First-principles data

crystal	symmetry	case	theory	remark	result	lab value
CoNiAl2	P4mm	-	MACE-MPA-0 (machine-learned potential)	-	elastic stiffness coefficient c11 137.9 GPa; elastic stiffness coefficient c12 158.5 GPa; elastic stiffness coefficient c13 108.0 GPa; elastic stiffness coefficient c33 260.7 GPa; elastic stiffness coefficient c44 104.3 GPa	-
Hf2TiN3	Immm, no. 71	+3% biaxial strain in the (010) plane	PET-MAD-S 1.6 (machine-learned potential)	-	E_strained − E_unstrained 30.78 meV/atom; mean in-plane normal stress in the tension-positive convention 13.63 GPa	-
PdAu2In3	Cmmm, no. 65	-3% biaxial strain in the (100) plane	DFT-PBEsol	-	density of states within about 0.4 eV of the Fermi energy 0.370 states/eV per atom; mean in-plane normal stress in the tension-positive convention -3.798 GPa	-
Fe8CuNi3	P-3m1, no. 164	at 4 GPa	DFT-PBEsol	-	magnetization M 1.75 μB/atom	-
Ru2CuAl6	C2/m	-	TPSS	-	theoretical band gap Eg 0.00 eV	-
CuO	P63/mmc, no. 194	+1% biaxial strain in the (0001) plane	PBE+D3(BJ)	doubtful	density of states within about 0.4 eV of the Fermi energy 0.982 states/eV per atom	-
Ca2AlTaO6	I4/m, no. 87	at 12 GPa	DFT (LDA)	doubtful	directionally averaged hole effective mass (harmonic mean) 2.012 m0	-
MoAg	P-6m2, no. 187	-	DFT (LDA)	-	density of states within about 0.2 eV of the Fermi energy 0.733 states/eV per atom; Fermi velocity averaged over the Fermi surface 5.942 10⁵ m/s	-
MgCuO2	Amm2, no. 38	-	PET-OMat-S (machine-learned potential)	-	bulk modulus B0 123 GPa	-
ordered ZnGa0.5Al1.5O4	Cm, no. 8	+3% uniaxial strain along [010], other dimensions held	DFT-PBEsol	-	conduction-band effective mass 0.29 m0	-
1T-PtSe2	-	-3% biaxial strain in the (0001) plane	optB88-vdW	doubtful: it relaxed to a cell whose proportions differ from the given one's by over 8%	V/N 22.3 Å³ per atom	unstrained PtSe2 (P-3m1): volume = 20.18 Å³/atom (diffraction)
W3MoSe8	Pmm2	+3% biaxial strain in the (010) plane	HSE06@PBE	-	theoretical Eg (direct) 1.591 eV	-
In2GaP3	I-4m2, no. 119	-3% biaxial strain in the (110) plane	GW (G₀W₀@PBE)	-	theoretical Eg (direct) 1.527 eV	-
Nb3VCN3	Pmm2	-	DFT-PBEsol	-	density of states within about 0.2 eV of the Fermi energy 0.542 states/eV per atom	-
ZrSnSe4	P-4m2	-	SevenNet-l3i5 (machine-learned potential)	-	minimum optical phonon frequency ω_min at the Γ point (imaginary modes negative) 40.74 cm^-1	-
PtGeSb2Te5	P3m1	-0.75% biaxial strain in the (0001) plane	DFT (LDA)	-	density of states within about 0.2 eV of the Fermi energy 0.589 states/eV per atom	-